1. hexagonal zinc telluride (space group P63mc, no. 186), (0001) biaxial strain, ε = +1%: MACE-MPA-0+D3(BJ) (machine-learned potential) volume 29.1 Å³/atom; vs experimental value: unstrained ZnTe (P63mc): volume = 27.59 Å³/atom (diffraction)
2. trigonal InGaSb2 (space group P3m1, no. 156), -1.2% uniaxial strain parallel to [11-20]: PBEsol mean transverse strain 0.317 %
3. tetragonal Sr2HfTiO6 (space group I4/m, no. 87), (001) biaxial strain, ε = -1%: PBEsol lattice constant a 5.555 Å, lattice constant c 8.118 Å, density 6.597 g/cm³, mean distance to the nearest neighbour 2.089 Å, shortest distance from O to its first shell of neighbours 1.945 Å, longest distance from O to its first shell of neighbours 2.076 Å
4. rhombohedral Zr2Rh4AlAs (space group R-3m, no. 166): HSE06 calculated band gap 0.00 eV
5. Mn2Cl3Br3, 2D sheet: PBEsol+U largest spin moment on one atom 4.049 μB
6. Bi3SbTe6, 2D sheet, in-plane εxx = εyy = +1.6%: MS2 ionization energy 5.39 eV
7. tetragonal Ba2ScNbO6 (space group P4/mmm, no. 123): LDA (remark: doubtful: it includes the strain energy of another functional's geometry) formation energy -3.47 eV/atom
8. trigonal AgPtCrF6 (space group P31c, no. 159): PBE+U largest spin moment on one atom 2.960 μB